Simulation summary

rev-vdW-DF2 gives hexagonal BN (boron nitride) (No. 187) (remark: doubtful) a lattice constant c of 6.474 angstrom. Measurements on BN (P-6m2) find a = 2.504, c = 6.674 Å (α-BN, graphite type). PBE gives tetragonal KAlF4 (potassium aluminium tetrafluoride) (No. 119) (remark: doubtful) a lattice constant c of 3.727 angstrom. PBE predicts that InF3 (R-3c) has a lattice constant c of 14.53 angstrom, a mass per unit volume of 4.355 g/cm^3, a mean distance to the closest neighbouring atom of 2.096 angstrom and an average distance from In to its 6 nearest neighbors of 2.096 angstrom. When it is measured, a = 5.41, c = 14.377 Å (diffraction) and the density is 4.39 g/cm³ (hexagonal, 298 K). PBE predicts that tetragonal Cs2NO8I (No. 119) (remark: doubtful) has a lattice constant c of 15.16 angstrom. r²SCAN gives a gallium dopant on a zinc site in tetragonal RbZn4As3 (No. 123) (12.5% Ga-doped) a lattice constant c of 10.08 angstrom, an average nearest-neighbor distance at the 4-coordinate dopant site of 2.565 angstrom and a volumetric strain based on volume per atom of 2.013 %. PBE predicts that a boron dopant on a silicon site (site 2 of 2) in trigonal ordered Sn0.5Si0.5C (No. 156) (25% B-doped) has a lattice constant c of 10.97 angstrom, an average nearest-neighbor distance at the 4-coordinate dopant site of 2.001 angstrom and a volumetric strain based on volume per atom of -1.974 %. PBE predicts that S (P3221) has a lattice constant c of 4.422 angstrom. rev-vdW-DF2 gives Bi substituting for Te (next to 6 Ge) in Ge2As2Te5 (P-3m1) (1 in 20) (remark: doubtful) a lattice constant c of 16.62 angstrom and a volumetric strain based on volume per atom of -0.813 %. PBEsol gives a tantalum dopant on a molybdenum site in tetragonal ordered W0.5Mo0.5O3 (No. 103) (1 out of 4) a lattice constant c of 7.942 angstrom and an average nearest-neighbor distance at the 5-coordinate dopant site of 1.922 angstrom. PBEsol predicts that rhombohedral CdPtF6 (No. 148) has a lattice constant c of 14.53 angstrom. Experiment gives it c = 14.603 Å (single crystal, X-ray diffraction). PBEsol gives tetragonal PbTiO3 (P4mm) (remark: doubtful) a lattice constant c of 4.188 angstrom. In the lab, it shows a = 3.904, c = 4.151 Å (tetragonal). r2SCAN+D3(BJ) predicts that monoclinic ordered BeBr0.5Cl1.5 (No. 8) (remark: doubtful) has a lattice constant c of 5.255 angstrom. PBE+D3(BJ) gives monoclinic ordered W0.75Mo0.25Te2 (No. 6) (remark: doubtful) a lattice constant c of 13.50 angstrom. PBE gives a scandium dopant on an yttrium site in rhombohedral NaYF4 (sodium yttrium tetrafluoride) (No. 166) (1 out of 4) (remark: doubtful) a lattice constant c of 18.98 angstrom and a volumetric strain based on volume per atom of -3.071 %. PBE predicts that a boron dopant on a silicon site in rhombohedral TaSiC2 (No. 160) (1 out of 7) (remark: doubtful) has a lattice constant c of 16.55 angstrom, an average nearest-neighbor distance at the 4-coordinate dopant site of 1.789 angstrom and a volumetric strain based on volume per atom of -2.102 %. PBEsol gives a strontium dopant on a barium site in tetragonal BaPd2PAs (No. 99) (25% Sr-doped) (remark: doubtful) a lattice constant c of 5.591 angstrom and a volumetric strain based on volume per atom of -2.409 %.